Within r2SCAN meta-GGA, ordered Li2Se0.25S0.75 (space group Pm-3m) is found to have a heat of formation of -1.48 eV/atom.
rock-salt HfC (space group Fm-3m) (at 4 GPa) was studied in r2SCAN meta-GGA, where its λe-ph equals 0.181 and its mean free path of electrons at room temperature equals 26.56 nm.
Al3PSb2 (space group I-4m2) was studied in DFT (PBE), where its heat of formation equals -0.28 eV/atom.
As measured, PbSe (cubic, Fm-3m) at ambient pressure has a density of 8.15 g/cm³. As measured, PbSe (rock-salt, Fm-3m) at ambient pressure has a = 6.12 Å (300 K). Within DFT (PBEsol), B1 lead monoselenide (under an applied pressure of 6 GPa) is found to have a length of lattice vector a of 5.916 Å, a ρ of 9.179 g/cm^3, an average nearest-neighbor distance of 2.958 Å, a d_min(Se–first shell) of 2.958 Å, a longest center-to-vertex distance in the Se coordination polyhedron of 2.958 Å and a ΔV/V0 of -8.930 %.
Within HSE06@PBE, HgMg2SSe2 (space group I-4m2) is found to have a computed bandgap of 1.99 eV.
Within MS2, AlB2N3 (space group I-4m2) (biaxially strained by +1.6% in the (001) plane) is found to have a hole effective mass (harmonic mean over directions) of 0.811 m_e, a strain energy Es of 6.591 meV per atom and an average of the two in-plane principal stresses (tension taken as positive) of 9.621 GPa.
As measured, CsI (Pm-3m) has a shear modulus of 7.3 GPa (CsCl type), a Young's modulus of 18 GPa (cubic, 293 K, polycrystal average from single-crystal data), a C11 of 24.5 GPa (CsCl structure, single crystal, 298 K, adiabatic, ultrasonic), a C12 of 6.6 GPa (293 K), a C44 of 6.29 GPa (CsCl type, single crystal, 298 K, adiabatic) and a Poisson's ratio of 0.26 (CsCl type). Within DFT (PBEsol), CsCl-type caesium iodide is found to have a Voigt–Reuss–Hill shear modulus of 7.87 GPa, an isotropic Young's modulus in the Voigt–Reuss–Hill (VRH) scheme of 19.58 GPa, an elastic tensor component C11 of 24.80 GPa, an elastic tensor component C12 of 6.71 GPa, an elastic tensor component C44 of 7.17 GPa and a Voigt-Reuss-Hill Poisson ratio ν_VRH of 0.244.
infinite-layer CaCuO2 (under an applied pressure of 10 GPa) was studied in DFT (PBEsol), where its softest optical mode frequency at q = 0 (negative if unstable) equals 159.4 1/cm, its phonon contribution to the basal-plane electrical resistivity at room temperature equals 3.285 uOhm cm, its phonon-limited resistivity along the c axis at room temperature equals 143.6 uOhm cm, its λe-ph equals 0.098 and its mean free path of electrons at room temperature equals 37.99 nm.
Within DFT (PBEsol), B6HfMg2 (space group R-3m) is found to have a longitudinal wave velocity of the polycrystalline aggregate of 8.399 km/s, a transverse elastic wave velocity in the polycrystal of 5.270 km/s and a Debye temperature from elastic constants of 812.9 K.
Measurements on unstrained Al (Fm-3m) find a plasma energy of 14.8 eV and a product of resistivity and mean free path of 7.6 10⁻¹⁶ Ω m² (single crystal, by Fuchs' model, residual resistivity against thickness). Measurements on unstrained Al (fcc, Fm-3m) find a plasma energy of 14.75 eV (optical). Within r2SCAN meta-GGA, Al (space group Fm-3m) (-1% uniaxial strain along [001]) is found to have a DOS within ~0.2 eV of EF of 0.362 states/eV per atom, a mean Fermi velocity ⟨vF⟩ of 14.96 10⁵ m/s, an isotropically averaged Drude plasma energy of 12.33 eV, an ωp (basal plane) of 12.38 eV, a ħω_p,c of 12.23 eV and a ρ × λ (directional average) of 5.387 10⁻¹⁶ Ω m².
rock-salt titanium(IV) carbide was studied in DFT (PBEsol), where its λe-ph equals 0.195 and its mean free path of electrons at room temperature equals 22.18 nm.
Bi2ClO4Y (space group P4/mmm) was studied in DFT (PBEsol), where its computed smallest valence-to-conduction band gap at the same k-point equals 1.527 eV.
ScGaN2 (space group P3m1) (+3% biaxial strain in the (0001) plane) was studied in DFT (PBE), where its volume equals 13.5 Å^3/atom.
Within HSE06@PBE, As2O6Pb (space group P-31m) is found to have a computed bandgap of 3.39 eV.
Within GFN1-xTB (tight binding), platinum (Pt) (under biaxial strain of +2.4% in the (001) plane, other dimensions fixed) is found to have a strain energy Es of 24.12 meV per atom and an average of the two in-plane principal stresses (tension taken as positive) of 8.154 GPa.
In the lab, ZnS (F-43m) shows a band gap of 3.8 eV (cubic, single crystal). zinc-blende ZnS (space group F-43m) was studied in DFT-LDA, where its computed bandgap equals 2.06 eV.